DFT results

Calculations on Mn$_6$SSe$_4$Te (space group P3m1, no. 156) (constrained to the Zn$_6$SSe$_4$Te lattice) with AM05 yield a magnetization M of 2.29 Bohr magnetons per atom.

With SevenNet-l3i5 (machine-learned potential), we obtain for KBiSn$_2$O$_6$ (space group Amm2, no. 38) a lowest zone-center optical phonon frequency (negative if imaginary) of 49.64 cm⁻¹.

Calculations on ordered PbTe$_{0.25}$Se$_{0.75}$ (space group Pm$\bar{3}$m, no. 221) (uniaxial strain ε = -1.2% along [111]) with PBE (remark: without LO-TO splitting) yield a highest optical phonon frequency at Γ of 98 cm⁻¹.

Calculations on Mo2N (space group R-3m) with PBE yield a D(E) averaged from about 0.2 eV below to about 0.2 eV above E$_F$ of 0.568 states/eV per atom and a ⟨v$_F$⟩ of 4.095 10⁵ m/s.

Calculations on rutile tin(IV) oxide (space group P4$_2$/mnm, no. 136) (+2% equibiaxial strain in (001)) with PBE yield a lattice constant a of 4.929 Å, a unit-cell parameter c of 3.202 Å, a ρ of 6.435 g cm⁻³, a ⟨d$_{NN}$⟩ of 2.091 Å, a shortest bond length from Sn to its first coordination sphere of 2.091 Å and a largest Sn–ligand distance in the first coordination shell of 2.140 Å. Measurements on unstrained SnO2 (cassiterite, P42/mnm) find a = 4.73, c = 3.18 Å and a density of 6.9 g/cm³ (average for mineral).

With r²SCAN, we obtain for Re$_2$AgGa (space group P4/mmm, no. 123) (pressurized to 4 GPa) a volume of 14.7 Å³ per atom.

Calculations on In2GaAlO6 (space group Cm) (+1% biaxial strain in the (001) plane) with LDA yield a calculated bandgap energy of 1.82 eV.

Calculations on Nb (space group Im-3m) with PBE yield a D(E) averaged from about 0.2 eV below to about 0.2 eV above E$_F$ of 1.564 states/eV per atom, a ⟨v$_F$⟩ of 5.450 10⁵ m/s, a ħω_p (directional average) of 9.060 eV and a directionally averaged resistivity–mean free path product of 3.972 10⁻¹⁶ Ω m². As measured, Nb (Im-3m) has a plasma energy of 7.21 eV (from infrared Drude fit, optical) and a product of resistivity and mean free path of 3.72 10⁻¹⁶ Ω m² (the material constant of Mayadas et al.).